{"compound": "SrZn₂Au₂Al₂", "space_group": "R3̄m, #166", "method": "PBEsol", "remark": "without LO-TO splitting", "highest phonon wavenumber at q = 0 (without LO–TO splitting) [1/cm]": 304}
{"compound": "Pb2TeSe", "space_group": "P4/mmm", "method": "r2SCAN", "D_calc [g/cm^3]": 8.791, "mean nearest-neighbor separation [angstrom]": 3.365, "a-axis lattice constant [angstrom]": 5.495, "c-axis length [angstrom]": 3.884, "Pb-site bond length averaged over the 8 nearest neighbours [angstrom]": 3.365}
{"compound": "HfNb₃O₆", "space_group": "R3̄, #148", "method": "r2SCAN", "a-axis lattice constant [angstrom]": 8.138, "c-axis length [angstrom]": 14.54, "D_calc [g/cm^3]": 6.610, "mean nearest-neighbor separation [angstrom]": 2.044}
{"compound": "TaP", "space_group": "P6̄m2, #187", "experiment": "TaP (I41md): band gap 0 eV (metallic, no gap)", "method": "N12-SX", "computed E_gap [eV]": 0.0}